{"compound": "MgZn5S2Te4", "space_group": "Cm", "method": "DFT-r2SCAN", "remark": "doubtful", "hole effective mass (harmonic mean over directions) [mₑ]": 0.299}
{"compound": "TiZn₅Sb", "space_group": "P4/mmm", "method": "DFT-r2SCAN", "V/N [Å³/atom]": 17}
{"compound": "ZrGe", "space_group": "Cmcm", "method": "DFT-HSE06", "remark": "doubtful: it includes the strain energy of another functional's geometry", "structural energy difference relative to the Fm3̄m form [meV/atom]": -48.54}
{"compound": "SrCuSeF", "space_group": "P4/nmm", "method": "DFT-HSE06", "computed electronic band gap [eV]": 2.5, "lab value": "SrCuSeF (P4/nmm): band gap = 2.8 eV (film, UV-vis-NIR optical transmission)"}
{"compound": "LiCaP", "space_group": "P6̄2m", "method": "DFT-PBEsol", "remark": "doubtful", "static dielectric constant ε0": 16}
{"compound": "Hf₃Te₂SH₃Br₃", "space_group": "Cm", "method": "rVV10", "V/N [Å³/atom]": 21}
{"compound": "Cd₂HgZnTe₃S", "space_group": "Pmm2", "method": "PBEsol+D3(BJ)", "formation enthalpy [eV/atom]": -0.3}
{"compound": "Sr₂GeTe₅", "space_group": "Cm", "method": "DFT-HSE06", "remark": "doubtful: it includes the strain energy of another functional's geometry", "formation enthalpy [eV/atom]": -0.9}
{"compound": "SrAl₂GaGe", "space_group": "Imm2", "method": "r²SCAN-L", "electronic DOS in a window of about ±0.2 eV centered on the Fermi energy [states/eV per atom]": 0.309}
{"compound": "SnSi6C", "space_group": "P3m1", "method": "PET-MAD-S 1.6 (machine-learned potential)", "remark": "without LO-TO splitting", "highest optical phonon frequency at Γ [cm-1]": 631}
{"compound": "SnNi₃Ge₂", "space_group": "P6/mmm", "method": "DFT-HSE06", "V/N [Å³/atom]": 15}
{"compound": "K₂TlInCl₈", "space_group": "I4̄", "system": "at 3 GPa", "method": "DFT-r2SCAN", "lowest zone-center optical phonon frequency (negative if imaginary) [cm-1]": 39.67, "direction-averaged optical dielectric constant": 3.030, "directionally averaged long-wavelength refractive index": 1.741, "birefringence (ne − no)": -0.012}